DFT results

formula, symmetry, case, theory, remark, result, measured
Gd3O (gadolinium oxide), P6322, -, GGA-PBEsol, without LO-TO splitting, highest Γ-point phonon frequency 299 cm^-1, -
intermetallic CaLa2Ni4Ga2, C2/m, shear strain of +2.25% between the [001] and [010] directions, r²SCAN, -, density of states within about 0.2 eV of the Fermi energy 0.596 states/eV per atom; strain energy 1.213 meV/atom; tangential stress 0.886 GPa, -
ordered MgSb0.5As1.5, Cmc21, -, r²SCAN, -, ρ 3.965 g/cc; mean nearest-neighbour distance 2.582 Å; lattice parameter a 12.86 Å; unit cell dimension b 7.379 Å; cell parameter along the c axis 6.975 Å; average of the 4 shortest interatomic distances from the As site 2.618 Å, -
bcc Ar, -, under 2 GPa pressure, HSE06+D3, -, lattice parameter a 3.969 Å; ρ 2.122 g/cc; mean nearest-neighbour distance 3.437 Å; shortest Ar–X distance (X in the first shell) 3.437 Å; largest Ar–ligand distance in the first coordination shell 3.437 Å; (V − V0)/V0 -26.99 %, "Ar (fcc, Fm-3m) at ambient pressure: density 1.771 g/cm³ (0 K)"
LiAgBi2Se4, P2/m, -, r²SCAN, -, ΔHf -0.57 eV per atom, -
AgCu3Zn4, P4/mmm, -0.75% uniaxial strain along [001], r2SCAN-L, -, density of states within about 0.2 eV of the Fermi energy 0.241 states/eV per atom, -
Sr2Ir, C2/m, -, DFT-LDA, -, ΔHf -0.15 eV per atom, -
F1 H1 Hg1 O1, Pmn21, same cell size and shape as HCdOF, HSE, -, calculated smallest valence-to-conduction band gap at the same k-point 1.730 eV, -
D03 Fe3Ge, -, -, MS2, -, density of states within about 0.2 eV of the Fermi energy 0.859 states/eV per atom; mean magnitude of the group velocity on the Fermi surface 3.178 10⁵ m/s; degree of spin polarisation around EF -29.89 %; maximum spin magnetic moment on a single atom 2.412 μB, "Fe3Ge (Pm-3m): ordered moment 2.2 μB (for Fe, by magnetisation measurements)"
P2 Si1 Zn1, Pna21, uniaxial strain ∥ [100]: +1.5%, HSE, -, calculated band gap Eg 2.30 eV, "unstrained P2 Si1 Zn1 (chalcopyrite, I-42d): band gap 2.07 eV"
HoSe (holmium selenide), I4/mmm, -, r²SCAN, -, atomic volume 24.2 Å^3/atom, HoSe (Fm-3m): volume 22.74 Å³/atom (diffraction)
spinel Ni2GeO4, -, under 7.5 GPa pressure, mBEEF, -, photon energy at which the absorption coefficient reaches 10 μm⁻¹ 2.960 eV; reflectance (589 nm) 14.81 %; RI at 589 nm 2.251; extinction coefficient k at 589 nm 0.000; RI at 193 nm 2.096; extinction coefficient k at 193 nm 0.849, -
WCo4Al3, I4/mmm, -, PBEsol+DMFT, -, largest paramagnetic-state d-shell local moment at long times 0.398 μB; largest instantaneous d-shell magnetic moment 1.411 μB; quasiparticle mass enhancement 1/Z 1.716, -
ordered Ge0.2Si0.8C, P3m1, -, GFN1-xTB (tight binding), -, atomic volume 11.5 Å^3/atom, -
davemaoite (CaSiO3), Pm-3m, "(001) biaxial strain, ε = -1.5%", r²SCAN, -, strain energy 5.881 meV/atom; mean in-plane stress (negative in compression) -6.658 GPa, -
ordered Ba0.5Sr0.5Co2P4, P4/mmm, under 3 GPa pressure, SOGGA, -, atomic volume 15.9 Å^3/atom, -
As3 Ga7 P2 Sb2, Cm, -, PET-MAD-S 1.6+D3(BJ) (machine-learned potential), -, θD from elastic constants 322.9 K, -
Ge4 Mn1 S5, I4, magnetic moments reversed on every other (001) plane, GGA-PBEsol, -, maximum spin magnetic moment on a single atom 4.201 μB, -
Au2 Cd1 Se4 Si1, Pmn21, -, r2SCAN+D4, -, photon energy at which the absorption coefficient reaches 10 μm⁻¹ 2.529 eV; reflectance (589 nm) 28.04 %; RI at 589 nm 3.242; extinction coefficient k at 589 nm 0.162; RI at 193 nm 1.878; extinction coefficient k at 193 nm 1.845, -
intermetallic TiCo5Al4, P4/mmm, uniaxial strain ∥ [110]: +1%, GGA-PBEsol, -, lattice parameter a 2.890 Å; cell parameter along the c axis 14.01 Å; ρ 6.393 g/cc; mean nearest-neighbour distance 2.460 Å; shortest Al–X distance (X in the first shell) 2.451 Å; largest Al–ligand distance in the first coordination shell 2.890 Å, -
intermetallic Co3AgAl4, P3m1, -, PBEsol+SOC, -, net spin moment 0.44 μB/atom, -
intermetallic Hf3FeIr2, P4/mmm, same cell size and shape as Hf3FeCo2, GGA-PBEsol, -, mean nearest-neighbour distance 2.672 Å; average of the 8 shortest interatomic distances from the Ir site 2.717 Å, -
ordered PbMgS0.5Se1.5, P3m1, -, GGA-PBEsol, -, atomic volume 30.3 Å^3/atom, -
intermetallic Ti4FeZn, P4/mmm, -, MACE-MPA-0 (machine-learned potential), -, elastic modulus C44 92.66 GPa; Hill-averaged Poisson ratio 0.303; longitudinal acoustic velocity (polycrystalline average) 6.231 km s⁻¹; transverse elastic wave velocity in the polycrystal 3.312 km s⁻¹; θD from elastic constants 442.4 K, -
Ba1 Bi1 O6 P1, P312, -, HSE, -, calculated smallest valence-to-conduction band gap at the same k-point 3.201 eV, -
intermetallic Cr3Au, Pm-3n, -, GGA-PBEsol, without LO-TO splitting, highest Γ-point phonon frequency 254 cm^-1, -
P1 Si1 Tl1, R3m, -, optB88-vdW, -, elastic modulus C44 26.04 GPa; Hill-averaged Poisson ratio 0.264; longitudinal acoustic velocity (polycrystalline average) 4.084 km s⁻¹; transverse elastic wave velocity in the polycrystal 2.314 km s⁻¹; θD from elastic constants 259.6 K, -
MnFe2Si (manganese iron silicide), Pm-3m, -, GGA-PBEsol, not the ground state, ΔHf -0.32 eV per atom, -
InPbS3 (indium lead sulfide), C2/m, -, rev-vdW-DF2, -, atomic volume 25.4 Å^3/atom, -
ordered Cu2CdGeSe0.5S0.5Te3, Cm, "(001) biaxial strain, ε = +3%", PET-MAD-S 1.6+D3(BJ) (machine-learned potential), -, strain energy 13.39 meV/atom; mean in-plane stress (negative in compression) 2.665 GPa, -
Hf2MgSi2, Immm, -, SCAN+rVV10, doubtful: it includes the strain energy of another functional's geometry, ΔHf -0.56 eV per atom, -
GaS2 (gallium sulfide), P-1, -, r2SCAN+D3(BJ), -, ΔHf -0.63 eV per atom, -